Computed values

PBE+D3(BJ) predicts that orthorhombic VOClBr in Imm2 has an enthalpy of formation of -1.6 eV per atom.

PBEsol gives cubic CuAlCr₄S₈ in F4̄3m (at 12 GPa) a total magnetic moment per atom of 0.8 μB per atom.

PBE+D3(BJ) predicts that trigonal Na₂CuClBr₂ in P3m1 has an electron effective mass m* of 0.31 m₀.

PBEsol gives monoclinic Nb₂Se₅ in P2/m (at 2 GPa) a volume per atom of 27 Å³/atom.

HSE06 gives a free-standing 2D crystal of In₂SeS (remark: doubtful) an electron affinity χ of 4.2 eV.

MACE-MPA-0 (machine-learned potential) predicts that tetragonal Ba₂ZrNbO₆ in P4/mmm (remark: without LO-TO splitting) has a highest optical phonon frequency at Γ of 574 cm^-1.

Measurements on Rb2SnBr6 (J1_1 (K2PtCl6 type), Fm-3m) at ambient pressure find a = 10.6 Å (diffraction). PBEsol gives vacancy-ordered double perovskite Rb₂SnBr₆ (at 1 GPa) an a-axis length of 10.40 Å, a density of 4.537 g cm⁻³, an avg. NN distance r_NN of 2.844 Å, a shortest Sn–neighbor distance in the first coordination shell of 2.606 Å, a longest Sn–neighbour distance in the first coordination sphere of 2.606 Å and a ΔV/V_0 of -6.102 %.

PBEsol gives a free-standing 2D crystal of W₃S₄Se₂ (-1.5% uniaxial strain along a shortest lattice vector) a resulting in-plane strain in the transverse direction of 0.288 %.

PBE predicts that cubic TmNi₄Ge₁₂ in Im3̄ has a volume per atom of 17 Å³/atom.

PBE+D3(BJ) predicts that trigonal Al₈Se₅S₃ in P3m1 has a calculated energy gap of 1.2 eV.

Experimentally, unstrained Ta2O5 (Amm2) has a band gap of 4.0 eV (powder, diffuse reflectance). PBE0+D3(BJ)-ATM gives monoclinic Ta₂O₅ in P2₁/m (on the lattice of V2O5) a calculated energy gap of 5.0 eV.

PBEsol+D3 gives InAl5N6 in P31m a calculated energy gap of 3.2 eV.

PBE gives orthorhombic SrPbMn₄O₆ in Cmmm an enthalpy of formation of -1.5 eV per atom.

PBE predicts that TaN in P63/mmc has a density of electronic states g(E) within roughly 0.2 eV on either side of the Fermi level of 0.233 states/eV per atom.

PBEsol gives TaPt3 in Pmmn (-1% biaxial strain in the (001) plane) a density of electronic states g(E) within roughly 0.2 eV on either side of the Fermi level of 0.554 states/eV per atom, an E_strain of 4.915 meV/atom and an avg. in-plane stress (+ = tension) of -5.121 GPa.

PBEsol gives trigonal BaMg₂Bi₂ in P3̄m1 a B_0 of 35 GPa.

r2SCAN predicts that Hf5C2N3 in R-3m has a density of electronic states g(E) within roughly 0.2 eV on either side of the Fermi level of 0.213 states/eV per atom.

revPBE gives a sheet of GeBi2Te4 (+1% uniaxial strain in its plane, at right angles to a shortest lattice vector, other dimensions held) (remark: doubtful) a valence band maximum below the vacuum level of 4.6 eV.

PBE+D3(BJ) gives trigonal SnNbS₂Se₂ in P3m1 a softest optical mode frequency at q = 0 (negative if unstable) of 25.55 cm^-1.

Measurements on SnO (P4/nmm) find a formation enthalpy of -69.8 kcal/mol (298 K). SevenNet-0 (machine-learned potential) predicts that α-SnO in P4/nmm (remark: doubtful: it includes the strain energy of another functional's geometry) has an enthalpy of formation of -1.3 eV per atom.

r2SCAN gives glaserite-type K₃LuV₂O₈ a maximum site-projected spin moment of 0.000 μB.

MACE-MPA-0 (machine-learned potential) gives orthorhombic YAl₃InN₅ in Imm2 a volume per atom of 11 Å³/atom.

PBE predicts that KLaZrTiO6 in P2/m has a softest optical mode frequency at q = 0 (negative if unstable) of -263.9 cm^-1.

PBE+D3(BJ) gives orthorhombic B₄N₃P in Imm2 (remark: doubtful) a harmonic mean of the directional hole effective masses of 0.437 m₀.